Task: estimate the optB86b-vdW result for Bi2In2Te2Se3 in R-3m, rhombohedral.
Answer: total magnetic moment per atom 0.00 μ_B/atom

Q: What does DFT-PBEsol give for LiMgCdSn in F-43m, cubic (wavelength: 250, thickness: 10)?
A: The minimum plasma frequency over polarization directions is 6.87 eV, the ratio of the second-largest to the largest principal plasma energy is 1, the reflectance at 250 nm is 80 %, the plasmonic quality factor −ε1/ε2 at 250 nm is 2.93, the lightness in CIE L*a*b* colour space is 90 and the CIELAB red–green component is 0.00.

Q: What does r2SCAN, from the optical spectrum give for Sr2Cd2Zn in Immm, orthorhombic?
A: The ħω_p (Drude) is 4.23 eV.

Task: estimate the DFT-r2SCAN result for Nd2Ti3O9 in C2/c (remark: 4f moments left out).
Answer: total magnetic moment per atom 0.00 μ_B/atom

Q: What does DFT-r2SCAN give for SrCaCu4O4 in I-4m2, tetragonal?
A: The total magnetic moment per atom is 0.00 μ_B/atom.

Q: What does rev-vdW-DF2 give for W2N3H in P6_3/mmc, hexagonal?
A: The V/N is 9.4 A^3/atom.

Q: What does DFT-r2SCAN give for La3Cu3Sb4 in I-43d, cubic?
A: The theoretical density is 7.52 g/cm^3, the formation energy ΔEcp relative to the most competing phases is -5 meV atom⁻¹ and the cohesive energy is 4.32 eV atom⁻¹.

Q: What does DFT-r2SCAN give for TiS2 in P-3m1?
A: The ΔHf is -1.50 eV atom⁻¹.
Experiment gives it a formation enthalpy of -407.1 kJ/mol (hexagonal, 298 K).

Task: estimate the DFT-r2SCAN result for SrZnSb2 in P4/nmm, tetragonal.
Answer: total magnetic moment per atom 0.00 μ_B/atom

Q: What does DFT-HSE06 give for NbBr4 in C2/m?
A: The calculated lowest direct bandgap is 1.82 eV.

Q: What does DFT-r2SCAN give for FeIr3 in I4/mmm, tetragonal?
A: The abs(P(EF)) is 1 %.

Task: estimate the DD-r2SCANH with spin-orbit coupling result for NaNbS3 in Pna2_1, orthorhombic.
Answer: bandgap difference (lowest direct − fundamental, DD-r2SCANH) 0.00 eV

Task: estimate the DFT-PBEsol result for quartz-type BAsO4 in P3121.
Answer: V/N 10.4 A^3/atom
As measured, it has a volume of 10.25 Å³/atom (diffraction).

Q: What does DFT-PBEsol give for Ca2GaAlSi2 in Imm2?
A: The logarithmic average phonon frequency ω_log is 6.2 meV, the clean-limit London penetration depth is 72 nm, the clean-limit coherence length is 48 nm, the Fermi-surface variation of the superconducting energy gap Δ is 65 % and the product λ⟨ω²⟩ of EPC constant and mean square phonon frequency is 225 meV².

Q: What does PBEsol, of the electrons alone, at long wavelengths give for CsNaAc2O4 in P3m1, trigonal?
A: The index of refraction (n) is 1.995 and the linear birefringence is 0.135.

Task: estimate the r2SCAN, of the electrons alone, at long wavelengths result for Sr4Re7O28Cl in P1, triclinic.
Answer: index of refraction (n) 1.608 and linear birefringence 0.023

Q: What does DFT-HSE06 give for strontium hydride iodide in P4/nmm, tetragonal?
A: The calculated electronic band gap is 4.09 eV.

Q: What does DFT-HSE06 give for RbYHgS3 in P2_1/m, monoclinic?
A: The calculated electronic band gap is 2.74 eV.

Task: estimate the a calculation of effective masses (r2SCAN on HSE06+D3's structure, without spin-orbit coupling) result for RbAgTe in Pnma, orthorhombic.
Answer: mh* along the lightest direction 0.26 m₀, effective hole mass mh* along the direction of largest mass 1.00 m₀, energy separation between the highest and second-highest valence bands at the VBM k-point 0.12 eV, closest approach in energy of the next band to the lowest conduction band in the vicinity of the CBM 0.48 eV and minimum splitting between the top two valence bands near the VBM 0.06 eV

Task: estimate the isotropic Eliashberg theory in r2SCAN result for CaYAl2Si2 in P-6m2, hexagonal.
Answer: isotropic Eliashberg Tc 1.7 K

Task: estimate the r2SCAN+rVV10 result for calcium chloride in P4/nmm, tetragonal (spin-unpolarized).
Answer: ΔHf -2.71 eV atom⁻¹
As measured, CaCl2 (Pnnm) has a formation enthalpy of -795.4 kJ/mol (298 K).

Q: What does G0W0 from r2SCAN give for LiBe3AlS5 in P2_1, monoclinic?
A: The smallest direct quasiparticle gap from G0W0 on top of r2SCAN is 5.89 eV and the offset of the smallest direct gap above the band gap in G0W0 starting from r2SCAN is 0.16 eV.

Q: What does r2SCAN+rVV10 give for CaHf2S4 in R-3m, rhombohedral?
A: The theoretical density is 6.10 g/cm^3, the formation energy ΔEcp relative to the most competing phases is 147 meV atom⁻¹, the cohesive energy is 5.83 eV atom⁻¹ and the N(EF) is 0.46 per eV per atom.

Q: What does r2SCAN+D4 give for BiCdAsBr2 in P3m1, trigonal?
A: The calculated electronic band gap is 0.96 eV.